Simulation summary

crystal; symmetry; method; remark; volume [Å^3/atom]; experiment
SrRh2Bi2; P21/m; DFT-r2SCAN; -; 24; -
TiPtCo2; P21/m; EAM (force field); -; 13; -
Ba3Zn2P4; C2/m; DFT-PBEsol; -; 25; -
Ti2PtCuAl2; P-6m2; EAM (force field); -; 16; -
Ag2BiSbSe4; Imma; DFT-PBEsol; -; 23; -
InGa3Se3S; Pm; rVV10; -; 26; -
RbKMgH4; I4mm; r2SCAN+rVV10; -; 16; -
ilmenite-type ZnSiO3; R-3; rigid-ion Morse (force field); -; 9; ZnSiO3 (C2/c): volume = 11.05 Å³/atom (diffraction)
CsRbAgAuSSe; P1; DFT-HSE06; doubtful: the cells may differ in a second way, such as a distortion that only some of them made, so their differences needn't come from the stated change; 39; -
Ti4SiN2; Cmcm; HSEsol; -; 12; -
orthorhombic perovskite bismuth indate; Pna21; MACE-MPA-0 (machine-learned potential); -; 15; volume = 13.99 Å³/atom (diffraction)
BaCaSr2Zn2Bi4; Cm; PET-OMat-S+D3(BJ) (machine-learned potential); -; 33; -
Hf5C4N; C2/m; DFT-PBEsol; -; 12; -
Au3Mg4; Fmmm; DFT-PBEsol; -; 18; -
ScIn2N3; P3m1; DFT-PBEsol; -; 15; -
YWC2; Pnma; DFT-r2SCAN; -; 13; -